r²SCAN+rVV10 with HSE06 band edges predicts that Pnma MoO3(100) on Fm-3m CaSe(100) has a valence offset (film less substrate) of -2.28 eV and a conduction offset (film less substrate) of -1.92 eV.
r²SCAN with HSE06 band edges predicts that a Sm/GaP(110) Schottky contact (remark: this method failed a lab check: a barrier's change between two contacts on one III–V crystal; this method failed a lab check: a barrier's change between two nitrides or other such compounds on Si or Ge; 4f levels left out) has an electron barrier of 1.04 eV and a hole barrier of 1.19 eV.
HSE06+SOC predicts that Zn0.3125Cd0.6875Te/Zn0.3125Cd0.5Mg0.1875Se0.3125Te0.6875 on Zn0.375Cd0.625Te(001) has an electron barrier from the first layer into the second of -0.141 eV, a hole barrier from the first layer into the second of 0.210 eV, a calculated first layer's gap of 1.40 eV and a calculated second layer's gap of 1.47 eV.
HSE06+SOC predicts that In0.4375Al0.5625P/In0.4375Ga0.5625P on AlAs(001) has a hole barrier from the first layer into the second of -0.328 eV and a calculated second layer's gap of 1.92 eV.
r²SCAN+rVV10 with HSE06 band edges gives an YOI/WTeSe van der Waals heterostructure an electron barrier from the lower sheet into the upper of 1.48 eV.
r²SCAN+rVV10 predicts that a hexagonal Co(0001)/hexagonal YCo₅(0001) stack has a work of separation of 4.80 J/m², a shortest distance across of 2.41 Å and a contact potential of 0.585 eV.
r²SCAN+rVV10 predicts that a cubic PtSn₂(111)/tetragonal Ag₂BaGeS₄(100) stack (remark: this method failed a lab check: work of separation) has a work of separation of 0.438 J/m².
r²SCAN+rVV10 with HSE06 band edges gives a film of cubic Rb₂Te(111) on cubic CaF₂(111) a valence offset (film less substrate) of 5.96 eV and a conduction offset (film less substrate) of -1.01 eV.
r²SCAN+rVV10 with HSE06 band edges gives a film of hexagonal BN(0001) on rhombohedral SrUO₄(011̄2) a valence offset (film less substrate) of 0.632 eV and a conduction offset (film less substrate) of 2.79 eV.
r²SCAN+rVV10 gives a tetragonal LaSF(001)/cubic AlP(100) stack, fit 2 a work of separation of 1.13 J/m², a shortest distance across of 2.51 Å and an interface dipole of -0.822 eV.
r²SCAN+rVV10 gives a cubic GeTe(100)/cubic GaP(110) stack a work of separation of 0.695 J/m², a shortest distance across of 2.42 Å and an interface dipole of -0.409 eV.
r²SCAN+rVV10 gives Pm-3m TmAu(110) on Fm-3m Cu(110), fit 3 a work of separation of 2.72 J/m², a shortest distance across of 2.52 Å and a contact potential of -1.01 eV.
r²SCAN+rVV10 with HSE06 band edges gives Ia-3 Ho2O3(110) on Cc Ga2Se3(010) (remark: 4f levels left out) a valence offset (film less substrate) of -2.55 eV and a conduction offset (film less substrate) of 0.935 eV.
HSE06 with r²SCAN's spin-orbit shift predicts that a WTe₂/PtSSe van der Waals heterostructure has a calculated lower sheet's gap of 2.11 eV and a calculated upper sheet's gap of 1.14 eV.
DFT (r2SCAN) predicts that Ti5Te4 in I4/m has a net magnetic moment of 0.0 μB/atom.
r²SCAN+rVV10 with HSE06 band edges predicts that a ZrNCl/antimonene van der Waals heterostructure (remark: this method failed a lab check: barrier for holes) has a hole barrier from the lower sheet into the upper of 2.57 eV.
r²SCAN+rVV10 predicts that a hexagonal Ru(0001)/tetragonal RuO₂(101) stack has a work of separation of 3.06 J/m², a shortest distance across of 1.94 Å and a contact potential of -0.166 eV.
DFT (r2SCAN) predicts that wolframite-type ScTaO4 in P2/c has a volume of 12 Å³/atom.
DFT (r2SCAN) predicts that YNi2Al5 in Immm has a volume of 16 Å³/atom.
r²SCAN+rVV10 gives a trigonal BaZnO₂(011̄2)/tetragonal AlGaAs₂(100) [zincblende (110)] stack a work of separation of 2.03 J/m², a shortest distance across of 1.77 Å and an interface dipole of -1.05 eV.
DFT (r2SCAN) gives amorphous HfO₂ with a Ti₃Ir overlayer (remark: a learned potential made the glass; this method failed a lab check: effective work function on HfO₂) an effective work function of 3.54 eV.
HSE06+SOC predicts that the AlGaSb (Al content 50%)/AlAsSb (Sb content 93.75%) heterojunction, coherently strained to (001)-oriented Al₀.₅Ga₀.₅Sb has an electron barrier from the first layer into the second of 0.0635 eV, a hole barrier from the first layer into the second of 0.265 eV, a calculated first layer's gap of 1.19 eV and a calculated second layer's gap of 1.52 eV.
DFT (r2SCAN) gives NaCdAlF₆ in Pnma a volume of 12 Å³/atom. Experimentally, it has a volume of 12.52 Å³/atom (diffraction).
r²SCAN+rVV10 predicts that a cubic KCl(110)/rhombohedral In₅Cl₉(011̄2) stack has a work of separation of 0.279 J/m², a shortest distance across of 2.78 Å and an interface dipole of -0.872 eV.